According to SCAN+rVV10, Ba2AlO4 (I4/mmm) (on the lattice of Ba2InO4) has a calculated band gap of 0.00 eV.

According to M11, C6H8Cl6Cu2N4 (P-1, #2) ((001) biaxial strain, ε_∥ = -2.4%, ε_⊥ = 0) (remark: not the ground state) has a calculated band gap of 8.06 eV.

According to r2SCAN-L, intermetallic AgAu5In2 (Pmm2, #25) has a calculated band gap of 0.00 eV.

According to HSE06, AlB3N3P (Amm2, #38) has a calculated band gap of 0.00 eV.

According to LDA, hafnium zirconium oxide (Hf2Zr2O) (P4/mmm, #123) has a calculated band gap of 0.00 eV.

According to PBEsol, intermetallic Cu4AgAl5 (P4/mmm, #123) (uniaxially strained by +1.2% along [110]) has a calculated band gap of 0.00 eV.

At the HSE06 level, stibivanite (Sb2VO5) (C2/c, #15) (ferromagnetic (001) planes stacked antiferromagnetically) shows a calculated band gap of 3.50 eV.

At the GW (G0W0 from PBE) level, SiO2 (P6222) (+1.6% uniaxial strain along [0001]) shows a calculated band gap of 8.68 eV. When unstrained SiO2 (amorphous, fused silica) is measured, the band gap is 9.0 eV (298 K).

At the r2SCAN level, intermetallic ReNi5Al (P4/mmm, #123) (using the MnNi5Al cell parameters) shows a calculated band gap of 0.00 eV.

At the HSE06 level, hafnium zirconium tin nitride (Hf4ZrSnN8) (Amm2, #38) (uniaxially strained by -1.2% along [010]) shows a calculated band gap of 0.91 eV.

At the r2SCAN level, intermetallic Cu3Sn (P63/mmc, #194) (+2.4% biaxial strain parallel to (11-20)) shows a calculated band gap of 0.00 eV. Experimentally, unstrained Cu3Sn (Cmcm) has a band gap of 0 eV (metallic, no gap).

At the r2SCAN-L level, intermetallic Y3Rh2NiIn3 (P-62m, #189) shows a calculated band gap of 0.00 eV.

At the HSE06 level, CaBr2 (Pnma) shows a calculated band gap of 5.96 eV.

At the HSE06 level, Ga2GeTe (Fdd2, #43) (I-42d-type ordering) shows a calculated band gap of 1.04 eV.

At the r2SCAN level, strontium calcium nickel fluoride (SrCaNi4F12) (C2/m, #12) ((001) biaxial strain, ε_∥ = +2%, ε_⊥ = 0) shows a calculated band gap of 3.28 eV.

At the HSE06+D3(BJ) level, SiS2 (silicon(IV) sulfide) (P-3m1, #164) (using the SiSe2 cell parameters) shows a calculated band gap of 2.04 eV.